Computed values

Al₅P₂As₃ [R3m] was studied in GFN1-xTB (tight binding), where its cell volume per atom equals 21.5 Å³ per atom. Within vdW-DF-C09, BaSe [P6₃/mmc] is found to have a cell volume per atom of 35.0 Å³ per atom. Experiment gives BaSe (Fm-3m) a volume of 35.94 Å³/atom (diffraction). PbZn₃STe₃ [R3m] was studied in r²SCAN, where its cell volume per atom equals 29.7 Å³ per atom. Bi₂STeCl₂ [P3m1] (ε_[0001] = +2%, uniaxial) was studied in LDA, where its cell volume per atom equals 28.9 Å³ per atom. Zr4VWN6 [C2/m] was studied in PBEsol (remark: not the ground state), where its cell volume per atom equals 11.0 Å³ per atom. TiWNi₂Zn₂ [P-3m1] was studied in HSEsol+SOC, where its cell volume per atom equals 12.7 Å³ per atom. Ga₂NP [P3m1] was studied in rSCAN (remark: doubtful: the cell isn't fully relaxed), where its cell volume per atom equals 15.6 Å³ per atom. Cd₂Hg₂STe₃ [R3m] was studied in PBEsol, where its cell volume per atom equals 32.0 Å³ per atom. Within HSE06, LaTlOSe2 [Aem2] is found to have a cell volume per atom of 23.7 Å³ per atom. Within PET-OMat-S (machine-learned potential), InGaSbAs [Pmc2₁] is found to have a cell volume per atom of 29.8 Å³ per atom. Sb₂SiO₅ [Cmc2₁] was studied in MACE-MPA-0+D3(BJ) (machine-learned potential), where its cell volume per atom equals 13.7 Å³ per atom. KRb₂VO₄ [I-42m] (2.5 GPa) was studied in r2SCAN+D3(BJ)-ATM, where its cell volume per atom equals 19.0 Å³ per atom. AlSiS [R-3m] (at 2 GPa) was studied in r2SCAN+D3(BJ), where its cell volume per atom equals 20.4 Å³ per atom. Within SevenNet-l3i5+D3(BJ) (machine-learned potential), Rb₃K₃Hg₃Te₂Se [Imm2] (1 GPa) (remark: doubtful: it relaxed to a cell whose proportions differ from the given one's by over 8%) is found to have a cell volume per atom of 33.9 Å³ per atom. stannite Cu₂CdSnS₄ (ε_[100] = +3.6%, uniaxial) was studied in LDA, where its cell volume per atom equals 20.3 Å³ per atom. Within r²SCAN, RuRhAl [Cmcm] is found to have a cell volume per atom of 13.8 Å³ per atom. Within SOGGA, CsHF [C2/m] (1.5 GPa) is found to have a cell volume per atom of 19.9 Å³ per atom. Within r2SCAN+rVV10, AgZnAlTe3 [Cm] is found to have a cell volume per atom of 29.6 Å³ per atom. Within SevenNet-0+D3(BJ) (machine-learned potential), wurtzite MgSe (ε_[11-20] = +0.75%, uniaxial) is found to have a cell volume per atom of 26.0 Å³ per atom. KNa3C4N4 [Pm] was studied in r2SCAN+D4, where its cell volume per atom equals 28.8 Å³ per atom. LiAlSiSe4 [I-4] was studied in r2SCAN+D3(BJ)+SOC, where its cell volume per atom equals 23.5 Å³ per atom. TiMo₂Ga [P4/mmm] was studied in r2SCAN-L, where its cell volume per atom equals 15.4 Å³ per atom. Within PET-MAD-S 1.6 (machine-learned potential), TiMo₅ [P4/mmm] is found to have a cell volume per atom of 15.8 Å³ per atom. Within revTPSS, AlBSb₂ [Pmn2₁] is found to have a cell volume per atom of 23.2 Å³ per atom.